Simulation summary

GdSiO (C2/m, #12), -2% uniaxial strain along [11-20]; r²SCAN; net magnetic moment 0.00 μB per atom
Ti2PdAl3 (R-3m, #166), on the lattice of Zr2PdAl3; HSE12s; net magnetic moment 0.48 μB per atom
Gd2O2S (P-3m1), on the lattice of Er2O2S; r2SCAN+SOC; net magnetic moment 2.79 μB per atom
VInO3 (R-3, #148); r²SCAN; net magnetic moment 0.40 μB per atom
MnIn12 (Im-3, #204); GGA-PBEsol; net magnetic moment 0.26 μB per atom
Ti2CoIr2CuGa2 (P-4m2); DFT-LDA; net magnetic moment 0.15 μB per atom
MnBeZn2O4 (I-42m, #121), -0.8% uniaxial strain along [110]; r2SCAN+rVV10; net magnetic moment 0.62 μB per atom
Mn3CuN (P-4m2, #115), on the lattice of Mn3GaN; MS1; net magnetic moment 0.00 μB per atom
ScIrCoO6 (P312, #149), on the lattice of LaIrCoO6; GGA-PBEsol; net magnetic moment 0.32 μB per atom
Heusler CeAg2In; PBEsol+SOC; net magnetic moment 0.15 μB per atom
VSn3Se8 (P2/m, #10); rVV10; net magnetic moment 0.07 μB per atom
BaIrF6 (R-3m, #166); LDA+SOC; net magnetic moment 0.06 μB per atom
Cs2KMoBrF5 (I4mm, #107), +3% biaxial strain in the (001) plane, other dimensions held; HSE; net magnetic moment 0.30 μB per atom
Co2B (I4/mcm); TM; net magnetic moment 0.77 μB per atom [measured: saturation moment per atom 0.5222 μB (single crystal, easy-axis spontaneous magnetization from Arrott-Belov plots)]
MgFeNi2C (P4/mmm, #123); OFR2; net magnetic moment 0.34 μB per atom
AlB2-type CrB2; GGA-PBEsol; net magnetic moment 0.21 μB per atom